Calculated properties

FeCu3F7 (space group Cmmm) was studied in DFT (PBEsol), where its average volume per atom equals 11.8 Å3/atom.
Within HSE06+BSE, Rb2LiAlH6 (space group Fm-3m) is found to have a median energy of optical transitions of 5.233 eV.
Within DFT (PBEsol), AlGa₂Te₄ (space group Fmm2) is found to have an average volume per atom of 30.7 Å3/atom.
Within DFT-LDA, Al₃BiGaP₃ (space group R3m) (remark: doubtful: the gap is so narrow that the bands may be inverted) is found to have a me* of 0.30 m_0.
Within r2SCAN meta-GGA, C₃NbTi₂W (space group Cm) (+1.2% biaxial strain in the (001) plane) (remark: doubtful: the average over energy may be far from the value at the Fermi level itself, and can even change the other way) is found to have a density of states within about 0.2 eV of the Fermi energy of 0.384 states/eV per atom.
Within r2SCAN meta-GGA, MoO₄Zn₂ (space group C2/c) (remark: doubtful: the cell may not be fully relaxed) is found to have a unit-cell parameter a of 7.853 angstrom.
Within PET-OMat-S (machine-learned potential), FeIr₄Rh (space group Amm2) is found to have a polycrystalline shear modulus in the Voigt-Reuss-Hill approximation of 108.2 GPa, a Hill-averaged Young's modulus of 277.0 GPa, a polycrystalline Poisson's ratio ν (Hill average) of 0.281, a longitudinal wave velocity of the polycrystalline aggregate of 4.409 km s⁻¹, a S-wave velocity of the polycrystalline material of 2.435 km s⁻¹ and a Debye temperature (elastic) of 334.6 K.
Sn2HfS4Se2 (space group C2/m) was studied in SG4 (remark: doubtful: the gap is so narrow that the bands may be inverted), where its me* equals 0.94 m_0.
Tl2LiAlH6 (space group Fm-3m) was studied in HSE06 hybrid DFT, where its average volume per atom equals 12.3 Å3/atom.
palmierite-type Ba3Nb2O8 (space group R-3m) (+1% biaxial strain in the (0001) plane) was studied in r2SCAN0, where its computed min. direct gap equals 7.290 eV.
Within HSE06 hybrid DFT, Cs₂PbTe₂ (space group Ibam) (-1.2% biaxial strain in the (001) plane) is found to have a unit-cell parameter a of 8.359 angstrom, a lattice parameter b of 15.44 angstrom, a lattice constant c of 7.932 angstrom, a theoretical density of 4.726 g/cm3, a mean NN distance of 3.414 angstrom and a min. Te–1NN distance of 3.147 angstrom.
SSeSi (space group Pbcm) (Pbcm order with 67% unlike pairs) was studied in r2SCAN+D3(BJ), where its ΔHf equals -0.65 eV/atom.
Within DFT (PBEsol), Pt2Mo-type VNi2 (space group Immm) (+4.5% shear strain between [010] and [100]) is found to have a density of states within about 0.2 eV of the Fermi energy of 0.856 states/eV per atom, a mean carrier speed at the Fermi energy of 3.491 10⁵ m/s, a strain energy of 10.23 meV per atom and a shear stress component of 6.623 GPa.
LaPbZr₂ (space group Cmcm) was studied in GAM, where its computed band gap equals 0.00 eV.
Within r2SCAN+rVV10, NaO₂Y (space group R-3m) (remark: doubtful) is found to have a hole effective mass (harmonic mean over directions) of 2.785 m_0.
B1 MgS was studied in r2SCAN meta-GGA, where its theoretical density equals 2.671 g/cm3, its mean NN distance equals 2.597 angstrom, its unit-cell parameter a equals 5.195 angstrom and its mean bond length between the Mg site and its 6 nearest neighbours equals 2.597 angstrom. In the lab, it shows a density of 2.68 g/cm³ (cubic, theoretical density) and a = 5.2 Å (298 K, X-ray powder diffraction).